Calculated properties

[r2SCAN] monoclinic BaBi4Ti4O15 (Cc, monoclinic): shear modulus of elasticity = 52 GPa, E = 132 GPa
[r2SCAN] orthorhombic Ca2Hf3S8 (Pbam, orthorhombic): shear modulus of elasticity = 23 GPa, E = 53 GPa
[r2SCAN+rVV10] triclinic Cs4ZnSe3 (P-1, triclinic): shear modulus of elasticity = 5 GPa, E = 13 GPa
[r2SCAN] orthorhombic ScWOs (Imma, orthorhombic): shear modulus of elasticity = 78 GPa, E = 210 GPa
[r2SCAN] orthorhombic Ni2TiIn (Pmma, orthorhombic): shear modulus of elasticity = 32 GPa, E = 90 GPa
[PBEsol] TaW2MoN6 (Cmcm): shear modulus of elasticity = 178 GPa, E = 434 GPa
[r2SCAN] Zr2RuSb2 (Pn-3m): shear modulus of elasticity = 39 GPa, E = 106 GPa
[PBEsol] monoclinic Bi2CuHf4S11Cl (P21/m, monoclinic): shear modulus of elasticity = 17 GPa, E = 41 GPa
[r2SCAN] La2WO6 (P212121): shear modulus of elasticity = 34 GPa, E = 92 GPa
[r2SCAN] orthorhombic LiHf2ZrOs2Ir3Al2Si (Imm2, orthorhombic): shear modulus of elasticity = 109 GPa, E = 279 GPa
[r2SCAN] tetragonal ordered Hf0.5Zr0.5IrSb (P-4m2, tetragonal): shear modulus of elasticity = 77.5 GPa, E = 201 GPa
[r2SCAN] tetragonal V3Mn5Si16 (I4/mmm, tetragonal): shear modulus of elasticity = 145 GPa, E = 345 GPa
[r2SCAN] mu-phase Ta7Fe6: shear modulus of elasticity = 97 GPa, E = 251 GPa; vs lab value: Young's modulus = 257 GPa (nanoindentation)
[r2SCAN] triclinic ordered Zn2Ga0.5Al2.5Se6 (P1, triclinic): shear modulus of elasticity = 22 GPa, E = 54 GPa
[r2SCAN+U+rVV10] Mn23V2O50 (C2/m): shear modulus of elasticity = 47 GPa, E = 117 GPa
[r2SCAN+rVV10] GaClF2 (C2/m): shear modulus of elasticity = 24 GPa, E = 59 GPa